DFT results

- ZnO2H2 in #19: an optimally tuned hybrid with spin-orbit coupling calculated band gap 6.94 eV
- BiKOTe in #129: HSE06 hybrid DFT calculated band gap 0.76 eV
- AlLiB8 in #31: HSE06 hybrid DFT calculated band gap 0.00 eV
- Sn2Cu3LiO6 in #12: r2SCAN meta-GGA calculated band gap 0.98 eV; vs expt.: Sn2Cu3LiO6 (C2/c): band gap = 2.2 eV (powder, diffuse reflectance at room temperature)
- In4AlAs5 in C2: HSE06 hybrid DFT calculated band gap 0.76 eV
- Zr2ScTe2 in #139: r2SCAN+rVV10 calculated band gap 0.00 eV
- Al3ScCaO7 in #14: HSE06 hybrid DFT calculated band gap 5.54 eV
- NbTe in #187: r2SCAN+rVV10 calculated band gap 0.00 eV